Computed values

According to DFT-PBEsol, InGaSe3 (space group #194) (remark: doubtful) has an elastic stiffness constant C44 of 27.05 GPa, a Poisson's ratio from the Hill-averaged bulk and shear moduli of 0.379, a polycrystalline longitudinal sound velocity of 3.863 km s⁻¹, a shear sound speed (polycrystalline) of 1.704 km s⁻¹ and a Debye temperature from elastic constants of 197.0 K. At the PET-MAD-S 1.6+D3(BJ) (machine-learned potential) level, wurtzite GaN (space group P63mc) shows an elastic stiffness constant C44 of 94.00 GPa, a Poisson's ratio from the Hill-averaged bulk and shear moduli of 0.260, an empirically predicted hardness HV of 16.60 GPa, a polycrystalline longitudinal sound velocity of 7.416 km s⁻¹, a shear sound speed (polycrystalline) of 4.222 km s⁻¹ and a Debye temperature from elastic constants of 623.2 K. Experiment gives GaN (P63mc) a C44 of 105 GPa (wurtzite), a Poisson's ratio of 0.18 (single crystal, 298 K), a Knoop hardness of 10.8 GPa (wurtzite, 300 K), a longitudinal speed of sound of 7.8 km/s (from the single-crystal elastic constants), a transverse speed of sound of 4.44 km/s (from the single-crystal elastic constants) and a Debye temperature of 600 K (wurtzite). According to PET-OMat-S (machine-learned potential), HgCd2SeTe2 (space group #119) has an elastic stiffness constant C44 of 20.53 GPa, a Poisson's ratio from the Hill-averaged bulk and shear moduli of 0.329, a polycrystalline longitudinal sound velocity of 3.021 km s⁻¹, a shear sound speed (polycrystalline) of 1.526 km s⁻¹ and a Debye temperature from elastic constants of 156.7 K. According to PET-OMat-S (machine-learned potential), CdCoS2 (space group #160) has an elastic stiffness constant C44 of 17.02 GPa, a Poisson's ratio from the Hill-averaged bulk and shear moduli of 0.366, a polycrystalline longitudinal sound velocity of 4.574 km s⁻¹, a shear sound speed (polycrystalline) of 2.101 km s⁻¹ and a Debye temperature from elastic constants of 252.3 K. According to MACE-MPA-0 (machine-learned potential), LaScCO (space group #160) has an elastic stiffness constant C44 of 57.90 GPa, a Poisson's ratio from the Hill-averaged bulk and shear moduli of 0.266, a polycrystalline longitudinal sound velocity of 5.829 km s⁻¹, a shear sound speed (polycrystalline) of 3.292 km s⁻¹ and a Debye temperature from elastic constants of 439.3 K. According to PET-MAD-S 1.6 (machine-learned potential), calcium tungstate (space group #141) has an elastic stiffness constant C44 of 26.86 GPa, a Poisson's ratio from the Hill-averaged bulk and shear moduli of 0.331, a polycrystalline longitudinal sound velocity of 4.768 km s⁻¹, a shear sound speed (polycrystalline) of 2.396 km s⁻¹ and a Debye temperature from elastic constants of 323.8 K. Measurements on CaWO4 (tetragonal, I41/a) find a Poisson's ratio of 0.293 (295 K, Hill average of measured adiabatic single-crystal elastic constants), a longitudinal speed of sound of 4.553 km/s (295 K, Hill average of single-crystal elastic constants), a transverse speed of sound of 2.466 km/s (293 K, Hill average of measured adiabatic single-crystal elastic constants) and a Debye temperature of 348.1 K (295 K, from elastic constants, Hill average of single-crystal elastic constants). According to SevenNet-l3i5 (machine-learned potential), IrCo2 (space group P-3m1) has an elastic stiffness constant C44 of 109.0 GPa, a Poisson's ratio from the Hill-averaged bulk and shear moduli of 0.318, a polycrystalline longitudinal sound velocity of 5.492 km s⁻¹, a shear sound speed (polycrystalline) of 2.840 km s⁻¹ and a Debye temperature from elastic constants of 409.1 K. According to DFT-PBE, wurtzite indium nitride (space group #186) (at 3 GPa) has an elastic stiffness constant C44 of 46.39 GPa. As measured, InN (P63mc) has a C44 of 55 GPa (film, grazing-incidence inelastic x-ray scattering). According to MACE-MPA-0 (machine-learned potential), MnCdSn2O6 (space group R3) has an elastic stiffness constant C44 of 33.67 GPa, a Poisson's ratio from the Hill-averaged bulk and shear moduli of 0.347, a polycrystalline longitudinal sound velocity of 5.625 km s⁻¹, a shear sound speed (polycrystalline) of 2.724 km s⁻¹ and a Debye temperature from elastic constants of 387.8 K. At the PET-OMAD-S (machine-learned potential) level, ordered GaP0.75As0.25 (space group #121) shows an elastic stiffness constant C44 of 56.51 GPa, a Poisson's ratio from the Hill-averaged bulk and shear moduli of 0.256, an empirically predicted hardness HV of 6.479 GPa, a polycrystalline longitudinal sound velocity of 5.407 km s⁻¹, a shear sound speed (polycrystalline) of 3.096 km s⁻¹ and a Debye temperature from elastic constants of 372.9 K. At the MACE-MPA-0 (machine-learned potential) level, LaMn2SbBi (space group #156) shows an elastic stiffness constant C44 of 14.20 GPa. At the PET-OMat-S (machine-learned potential) level, LaBi2TiO6 (space group R3) shows an elastic stiffness constant C44 of 24.63 GPa, a Poisson's ratio from the Hill-averaged bulk and shear moduli of 0.368, a polycrystalline longitudinal sound velocity of 3.992 km s⁻¹, a shear sound speed (polycrystalline) of 1.826 km s⁻¹ and a Debye temperature from elastic constants of 247.5 K. At the MACE-MPA-0 (machine-learned potential) level, PtCoNiSi6 (space group I4mm) shows an elastic stiffness constant C44 of 40.82 GPa, a Poisson's ratio from the Hill-averaged bulk and shear moduli of 0.393, a polycrystalline longitudinal sound velocity of 5.784 km s⁻¹, a shear sound speed (polycrystalline) of 2.428 km s⁻¹ and a Debye temperature from elastic constants of 337.6 K. At the PET-OMat-S (machine-learned potential) level, CdMg7 (space group P-6m2) shows an elastic stiffness constant C44 of 19.13 GPa, a Poisson's ratio from the Hill-averaged bulk and shear moduli of 0.260, a polycrystalline longitudinal sound velocity of 4.817 km s⁻¹, a shear sound speed (polycrystalline) of 2.742 km s⁻¹ and a Debye temperature from elastic constants of 322.5 K. According to PET-OMat-S (machine-learned potential), Sc2In2YN5 (space group #160) has an elastic stiffness constant C44 of 91.70 GPa, a Poisson's ratio from the Hill-averaged bulk and shear moduli of 0.244, a polycrystalline longitudinal sound velocity of 7.037 km s⁻¹, a shear sound speed (polycrystalline) of 4.096 km s⁻¹ and a Debye temperature from elastic constants of 579.1 K. At the WC level, In2PAs (space group P3m1) shows an elastic stiffness constant C44 of 23.10 GPa, a Poisson's ratio from the Hill-averaged bulk and shear moduli of 0.300, an empirically predicted hardness HV of 4.302 GPa, a polycrystalline longitudinal sound velocity of 4.404 km s⁻¹, a shear sound speed (polycrystalline) of 2.355 km s⁻¹ and a Debye temperature from elastic constants of 260.7 K. At the DFT-r2SCAN level, MgTiCo6C2 (space group #123) shows an elastic stiffness constant C44 of 86.24 GPa. According to GFN1-xTB (tight binding), wurtzite aluminum phosphide has an elastic stiffness constant C44 of 30.78 GPa. According to MACE-MPA-0 (machine-learned potential), LiHgB2C2 (space group P-3m1) (remark: doubtful: it relaxed to a cell whose proportions differ from the given one's by over 8%) has an elastic stiffness constant C44 of 1.68 GPa. According to PET-OMAD-S+D3(BJ) (machine-learned potential), ordered Ga0.5Al0.5As (space group #115) (lattice fixed to that of GaAlP2) has an elastic stiffness constant C44 of 49.54 GPa. According to DFT-PBEsol, In5P3Sb2 (space group I-4m2) has an elastic stiffness constant C44 of 32.59 GPa, a Poisson's ratio from the Hill-averaged bulk and shear moduli of 0.298, an empirically predicted hardness HV of 3.876 GPa, a polycrystalline longitudinal sound velocity of 4.125 km s⁻¹, a shear sound speed (polycrystalline) of 2.212 km s⁻¹ and a Debye temperature from elastic constants of 239.9 K. According to SevenNet-0+D3(BJ) (machine-learned potential), ordered ScCl1.5Br1.5 (space group #146) has an elastic stiffness constant C44 of 3.42 GPa and a Poisson's ratio from the Hill-averaged bulk and shear moduli of 0.245. At the MACE-MPA-0 (machine-learned potential) level, Nb2RuCo (space group #123) (remark: not the ground state) shows an elastic stiffness constant C44 of 48.68 GPa, a Poisson's ratio from the Hill-averaged bulk and shear moduli of 0.398, a polycrystalline longitudinal sound velocity of 5.270 km s⁻¹, a shear sound speed (polycrystalline) of 2.168 km s⁻¹ and a Debye temperature from elastic constants of 293.9 K. According to MACE-MPA-0+D3(BJ) (machine-learned potential), Cu2GaTlS4 (space group I-4) has an elastic stiffness constant C44 of 33.29 GPa, a Poisson's ratio from the Hill-averaged bulk and shear moduli of 0.356, a polycrystalline longitudinal sound velocity of 4.343 km s⁻¹, a shear sound speed (polycrystalline) of 2.054 km s⁻¹ and a Debye temperature from elastic constants of 253.1 K. At the DFT (LDA) level, ScBN2 (space group #123) shows an elastic stiffness constant C44 of 118.9 GPa. At the PET-OMat-S (machine-learned potential) level, RbSn2PCl6 (space group #123) shows an elastic stiffness constant C44 of 5.51 GPa. According to MACE-MPA-0 (machine-learned potential), Ta2NbCo9 (space group #123) has an elastic stiffness constant C44 of 149.4 GPa. At the MACE-MPA-0 (machine-learned potential) level, CoCu3Al3 (space group R3m) shows an elastic stiffness constant C44 of 43.07 GPa. At the PET-MAD-S 1.6 (machine-learned potential) level, InGa2PSb2 (space group #119) shows an elastic stiffness constant C44 of 35.81 GPa, a Poisson's ratio from the Hill-averaged bulk and shear moduli of 0.273, an empirically predicted hardness HV of 4.246 GPa, a polycrystalline longitudinal sound velocity of 4.125 km s⁻¹, a shear sound speed (polycrystalline) of 2.306 km s⁻¹ and a Debye temperature from elastic constants of 252.7 K. According to SevenNet-0 (machine-learned potential), In2CO (space group #156) has an elastic stiffness constant C44 of 35.74 GPa, a Poisson's ratio from the Hill-averaged bulk and shear moduli of 0.349, a polycrystalline longitudinal sound velocity of 4.990 km s⁻¹, a shear sound speed (polycrystalline) of 2.403 km s⁻¹ and a Debye temperature from elastic constants of 313.2 K. According to PET-OMAD-S (machine-learned potential), ordered Sn0.3Si0.7 (space group #119) has an elastic stiffness constant C44 of 32.68 GPa, a Poisson's ratio from the Hill-averaged bulk and shear moduli of 0.314, an empirically predicted hardness HV of 4.437 GPa, a polycrystalline longitudinal sound velocity of 5.302 km s⁻¹, a shear sound speed (polycrystalline) of 2.759 km s⁻¹ and a Debye temperature from elastic constants of 319.7 K. At the SevenNet-l3i5 (machine-learned potential) level, ordered GaP0.5Sb0.5 (space group #115) (lattice fixed to that of In2PSb) shows an elastic stiffness constant C44 of 24.52 GPa, a Poisson's ratio from the Hill-averaged bulk and shear moduli of -0.121, a polycrystalline longitudinal sound velocity of 3.130 km s⁻¹, a shear sound speed (polycrystalline) of 2.329 km s⁻¹ and a Debye temperature from elastic constants of 236.5 K.